HfNi3 (space group R-3m)
functional: DFT (r2SCAN)
heat of formation: -0.50 eV/atom
measured: HfNi3 (P63/mmc): formation enthalpy -200 kJ/mol